Calculated properties

* Zn2AgMg (space group I4/mmm): hybrid DFT (HSE06) (remark: without LO-TO splitting) maximum zone-center phonon frequency (no LO-TO splitting) 241 1/cm
* CdHBr (space group P1): DD-r2SCANH theoretical energy band gap 3.87 eV
* YLaTe2F2 (space group P2/m): PET-MAD-S 1.6 (machine-learned potential) Hill shear modulus 21.41 GPa, VRH Young's modulus 57.11 GPa, highest Γ-point phonon frequency of the simulation cell 407.4 1/cm, Poisson's ratio (Hill) 0.334, aggregate compressional wave velocity V_P 3.969 km/s, polycrystalline transverse sound velocity 1.982 km/s
* MnAgSe2 (space group I-42d): BEEF-vdW (remark: not the ground state) average volume per atom 25.8 Å3/atom
* NiTaSi (space group P-62m): WC electronic density of states near the Fermi level (within about 0.2 eV) 0.748 states/eV per atom
* Na2TeO4 (space group I-42m): SCAN+rVV10 average volume per atom 18.1 Å3/atom [measured: Na2TeO4 (Pbcn): volume = 13.22 Å³/atom (diffraction)]
* Cr2O (space group P-3m1), on the lattice of V2O: HISS electronic density of states near the Fermi level (within about 0.2 eV) 0.249 states/eV per atom, spin polarization ratio near the Fermi energy 48.18 %, largest local spin magnetic moment μ_spin 2.074 μB
* rock-salt hafnium monocarbide: DFT (r2SCAN) lattice parameter a 4.640 Å, crystal density 12.66 g/cm3, average nearest-neighbor distance ⟨d_NN⟩ 2.320 Å, shortest Hf–neighbor distance in the first coordination shell 2.320 Å, first-shell Hf bond distance (max.) 2.320 Å [measured: a = 4.64 Å (powder, X-ray diffraction), density = 12.7 g/cm³ (face-centred cubic, theoretical density)]
* RhNb (space group P2/m): HISS theoretical energy band gap 0.00 eV [measured: RhNb (L1_0, P4/mmm): band gap = 0 eV (a metal, no gap)]
* Ca3AsBrCl2 (space group P4/mmm): hybrid DFT (HSE06) average volume per atom 28.3 Å3/atom
* L12 Pd3Fe, pressurized to 10 GPa: hybrid DFT (HSE06) lowest optical phonon frequency at Γ (imaginary shown as negative) 149.2 1/cm
* CuAgAuPd (space group I-4m2): DFT (PBEsol) Debye temperature from elastic wave velocities 242.8 K